First-principles data

formula	symmetry	system	functional	calculated Eg (direct) [eV]	experiment
MoAsBr	R3m, rhombohedral	at 0.5 GPa	GW (G0W0@PBE)	1.163	-
CsLiSO	P3m1	-	GW (G0W0@PBE)	2.500	-
wurtzite GaP	P63mc	+1.5% uniaxial strain along [1-100], other dimensions held	GW (G0W0@PBE)	1.980	GaP (P63mc): band gap 2.19 eV (nanostructure, film, 10 K, photoluminescence excitation)
hexagonal cesium magnesium chloride	-	-3.6% (0001) biaxial strain	r2SCAN+D3(BJ)	6.106	unstrained CsMgCl3 (P63/mmc): band gap 8.5 eV